Simulation summary

Q: What does r²SCAN give for Ca2Hf7O16(11-23) [R-3]?
A: The ionization energy is 6.71 eV.

Q: What does r²SCAN give for La3CoZn [C2/m]?
A: The phonon-limited resistivity at 300 K along the best direction in r2SCAN, with any correction for spin-orbit coupling is 153.58 μΩ cm.

Task: estimate the r²SCAN result for KSmO2(10-14) [R-3m] (remark: 4f levels left out).
Answer: ionization energy 3.95 eV

Q: What does r²SCANh give for Cu2ZnSiTe3S [Cm] (remark: without LO-TO splitting)?
A: The highest zone-center phonon frequency is 436 cm-1.

Task: estimate the AMSET without the carriers' screening of phonons (r²SCAN's bands fitted to HSE06's, with spin-orbit coupling) result for Y2ScN3 [P-3m1].
Answer: mobility of electrons at 900 K by AMSET 40 cm²/(V s), peak power factor with electrons at 900 K by AMSET 21.9 μW/(cm K²), Seebeck coefficient with 10¹⁹ electrons per cm³ at 900 K by AMSET -362 μV/K, peak figure of merit with electrons at 900 K for an assumed lattice 0.96, mobility of electrons at 900 K by AMSET along the second-best axis 40 cm²/(V s) and rate at which polar phonons scatter electrons in the pure crystal at 900 K 159.7 per ps

Task: estimate the r²SCAN+DMFT at 600 K with a fixed double counting result for Fe8Co2Si [C2/m] (double counting: fixed, bands: r2scan, kelvin: 600).
Answer: resistivity's change with a tenth of the assumed scattering rate 5 %, paramagnet's power factor at 600 K by DMFT 0.0 μW/(cm K²) and paramagnet's electronic thermal conductivity at 600 K by DMFT 15.7 W/(m K)

Q: What does GGA-PBEsol give for HfNi12Zn3 [Im-3m]?
A: The largest atomic moment is 0.30 μB, the magnetisation is 0.21 T, the size of the spin polarisation at Fermi level is 58 % and the lead of parallel spins over the best other order is 8 meV per magnetic atom.

Q: What does r²SCAN give for CaAuP(10-11) [P63/mmc]?
A: The surface energy is 0.89 J/m2.

Q: What does r²SCAN give for anti-post-perovskite V3PN?
A: The bulk modulus is 248 GPa.

Q: What does r²SCAN give for chalcopyrite BeSiAs2?
A: The lattice thermal conductivity in its best direction at 300 K by the Boltzmann equation in r2SCAN is 124.73 W/(m K).

Task: estimate the r²SCAN+rVV10 result for ScHf2N3 [P-3m1].
Answer: theoretical band gap 0.00 eV

Q: What does r²SCAN give for Zr6P2O [C2/m]?
A: The volume is 17.8 Å³/atom.

Q: What does r²SCAN+rVV10 give for Cu2CdSnTe2Se2 [C2] (temperature: 300)?
A: The lattice thermal conductivity along c at 300 K by the Boltzmann equation in r2SCAN is 4.14 W/(m K).

In the lab, CuWO4 (P-1) shows a density of 7.5 g/cm³ (298 K).
Task: estimate the r²SCAN+U result for monoclinic wolframite-type CuWO4 [P2/c].
Answer: density 7.90 g/cm³ and energy above competing phases 11 meV/atom

Q: What does r²SCAN, of the electrons alone, at long wavelengths give for Ga2GeS [I-42d]?
A: The birefringence is 0.148 and the refractive index is 3.319.

Q: What does r²SCAN give for Ta4BeAl(211) [P4/mcc]?
A: The surface energy is 2.85 J/m2.

Task: estimate the HSE result for Cu2Mg(PO4)2 [P21/c].
Answer: largest atomic moment 0.76 μB, magnetisation 0.00 T and lead of parallel spins over the best other order -2 meV per magnetic atom

Q: What does HSE give for Sr3Ga2As4 [C2/c]?
A: The theoretical band gap is 1.36 eV.

Task: estimate the r²SCAN+rVV10 result for Ba3ZnO4 [Pnma].
Answer: formation energy -2.52 eV/atom

Measurements on Ca2N (R-3m) find a work function of 2.6 eV (photoemission).
Task: estimate the r²SCAN+rVV10 result for Ca2N(0001) [R-3m].
Answer: work function 3.60 eV

Task: estimate the r²SCAN result for Nb2Te2Se [P21/m].
Answer: volume 27.3 Å³/atom

Task: estimate the MPB, on r²SCAN with the gap of HSE06 result for Ba3MoO6 [Fm-3m].
Answer: least pitch of two waveguides at 450 nm 659 nm

Q: What does r²SCAN give for Fe3Ir(311) [P4/mmm]?
A: The surface energy is 2.71 J/m2.

Task: estimate the HSE06 with independent particles, at long wavelengths result for GdBiV2O8 [I-4m2].
Answer: long-wave birefringence by independent particles on HSE06's bands 0.192 and long-wave refractive index by independent particles on HSE06's bands 2.10